{"formula": "Cu", "sg": "Fd-3m, No. 227", "xc": "EAM (force field)", "volume per atom [Å^3/atom]": 12.7, "observed": "Cu (Fm-3m): volume 11.81 Å³/atom (diffraction)"}
{"formula": "Sc6NiTe2", "sg": "P-62m, No. 189", "case": "ε = -2.4% along [11-20], all other strain components zero", "xc": "PET-OMat-S (machine-learned potential)", "strain energy per atom [meV/atom]": 4.903, "tension-positive uniaxial stress [GPa]": -3.072}
{"formula": "HfSnO4", "sg": "Cmmm, No. 65", "xc": "GGA-PBE", "total energy with respect to the R-3m structure [meV/atom]": -136.3}
{"formula": "GaBAsSb", "sg": "R3m", "xc": "PET-OMAD-S (machine-learned potential)", "remark": "without LO-TO splitting", "highest phonon wavenumber at q = 0 (without LO–TO splitting) [1/cm]": 598}
{"formula": "ZrCrN2", "sg": "P4/mmm", "case": "+0.75% biaxial strain in the (001) plane", "xc": "DFT-LDA", "calculated E_gap [eV]": 0.00}
{"formula": "InSe", "case": "sheet, +1% biaxial strain in its plane", "xc": "GGA-PBE", "electron affinity [eV]": 4.61}
{"formula": "RbAgCrF6", "sg": "Imma, No. 74", "xc": "PBE+U", "calculated band gap on the k-point mesh, which may exceed the true gap (0 if below 0.1 eV) [eV]": 0.00}
{"formula": "K2ClF", "sg": "P4/mmm, No. 123", "xc": "PET-MAD-S 1.6 (machine-learned potential)", "ΔEf [eV/atom]": -2.50}
{"formula": "In2AlP2As", "sg": "Imm2", "xc": "r²SCAN", "calculated lowest direct band-gap energy E_dir [eV]": 1.516}
{"formula": "Zr3Sn", "sg": "Fm-3m, No. 225", "case": "+1.5% axial strain in the [111] direction", "xc": "GGA-PBEsol", "density of states within about 0.2 eV of the Fermi energy [states/eV per atom]": 1.464, "⟨vF⟩ [10⁵ m/s]": 2.213, "strain energy per atom [meV/atom]": 2.079, "tension-positive uniaxial stress [GPa]": 2.012}
{"formula": "SrMg2CO", "sg": "P3m1", "case": "-1.6% biaxial strain in the (10-10) plane", "xc": "GGA-PBEsol", "remark": "without LO-TO splitting", "highest phonon wavenumber at q = 0 (without LO–TO splitting) [1/cm]": 515}
{"formula": "Li2MgPb", "sg": "Fm-3m", "xc": "DFT-LDA", "volume per atom [Å^3/atom]": 18.5, "observed": "volume 19.49 Å³/atom (diffraction)"}
{"formula": "Na2Be3S4", "sg": "P-6m2, No. 187", "case": "+1.2% biaxial strain parallel to (0001)", "xc": "rSCAN", "CBM effective mass [m₀]": 0.55}
{"formula": "Sc3Al2N5", "sg": "Immm", "case": "-1% biaxial strain in the (001) plane", "xc": "GGA-PBEsol", "harmonic mean of the directional hole effective masses [m₀]": 0.394, "strain energy per atom [meV/atom]": 3.487, "mean in-plane stress σ∥ (positive = tensile) [GPa]": -5.337}
{"formula": "LaGaAl2O6", "sg": "R3", "xc": "r²SCAN+rVV10", "CBM effective mass [m₀]": 0.40}
{"formula": "PtAg", "sg": "Pm, No. 6", "xc": "MACE-MPA-0 (machine-learned potential)", "ΔEf [eV/atom]": -0.01}
{"formula": "Ga3Al3As2Sb4", "sg": "Cm, No. 8", "xc": "GGA-PBEsol", "CBM effective mass [m₀]": 0.12}
{"formula": "geikielite (MgTiO3)", "sg": "R-3, No. 148", "case": "P = 2.5 GPa", "xc": "r²SCAN", "a-axis lattice constant [angstrom]": 5.036, "lattice parameter c [angstrom]": 13.78, "ρ [g/cm^3]": 3.956, "⟨dNN⟩ [angstrom]": 1.900, "observed": "MgTiO3 (geikielite, R-3) at ambient pressure: density 4.05 g/cm³ (natural mineral, specific gravity); MgTiO3 (ilmenite, R-3) at ambient pressure: a = 5.055, c = 13.899 Å"}
{"formula": "Ba2ZrPbO6", "sg": "P4/mmm, No. 123", "xc": "GGA-PBE", "CBM effective mass [m₀]": 0.18}
{"formula": "CdBiS2Cl", "sg": "Pnma, No. 62", "xc": "GGA-PBE", "CBM effective mass [m₀]": 0.37}
{"formula": "H2InFeS4", "sg": "Pm", "xc": "DFT-LDA", "ΔEf [eV/atom]": -0.44}
{"formula": "rhombohedral NaNbO3", "sg": "R3c, No. 161", "xc": "LAK", "calculated E_gap [eV]": 3.48, "observed": "NaNbO3 (Pbcm): band gap 3.48 eV"}
{"formula": "Mg3CTe", "sg": "Pm-3m, No. 221", "xc": "GGA-PBEsol", "remark": "without LO-TO splitting", "highest phonon wavenumber at q = 0 (without LO–TO splitting) [1/cm]": 519}
{"formula": "ordered Ga0.8Al0.2P", "sg": "Cm, No. 8", "case": "(001) plane strained biaxially by +2%, remaining dimensions unchanged", "xc": "GGA-PBE", "calculated lowest direct band-gap energy E_dir [eV]": 1.442}
{"formula": "MnFeCo3Ni3", "sg": "R-3m", "case": "-1.5% biaxial strain in the (0001) plane", "xc": "MACE-MPA-0 (machine-learned potential)", "volume per atom [Å^3/atom]": 11.0}
{"formula": "HfSTe", "case": "nanosheet, both in-plane lattice constants changed by +1.2%", "xc": "LDA+SOC", "density of states within about 0.2 eV of the Fermi energy [states/eV per atom]": 0.206}
{"formula": "FeCo3GeSi3", "sg": "R3", "xc": "GGA-PBE", "ρ [g/cm^3]": 7.137, "⟨dNN⟩ [angstrom]": 2.322, "a-axis lattice constant [angstrom]": 6.336, "lattice parameter c [angstrom]": 7.820, "mean Fe-site bond distance (CN = 13) [angstrom]": 2.570}
{"formula": "FeCoB2", "sg": "Amm2", "xc": "GGA-PBE", "ρ [g/cm^3]": 7.195, "⟨dNN⟩ [angstrom]": 1.968, "a-axis lattice constant [angstrom]": 3.004, "b lattice parameter [angstrom]": 2.867, "lattice parameter c [angstrom]": 7.310, "mean Co-site bond distance (CN = 7) [angstrom]": 2.120}
{"formula": "2H-WSe2", "case": "+3% biaxial strain parallel to (0001)", "xc": "DFT-LDA", "lowest q = 0 optical phonon frequency ν_opt (minus sign if imaginary) [1/cm]": 23.77}
{"formula": "AsO2", "sg": "P4_2/mnm, No. 136", "xc": "TPSS", "density of states within about 0.2 eV of the Fermi energy [states/eV per atom]": 0.312}
{"formula": "GaAlN2", "sg": "P3m1", "xc": "PET-OMat-S+D3(BJ) (machine-learned potential)", "total energy with respect to the C2/m structure [meV/atom]": -177.9}
{"formula": "YAl2N3", "sg": "Cmc2_1, No. 36", "case": "-2% axial strain in the [010] direction", "xc": "GGA-PBEsol", "a-axis lattice constant [angstrom]": 10.21, "b lattice parameter [angstrom]": 5.632, "lattice parameter c [angstrom]": 5.134, "ρ [g/cm^3]": 4.160, "⟨dNN⟩ [angstrom]": 1.942, "minimum first-shell coordination distance d_min of Y [angstrom]": 2.245}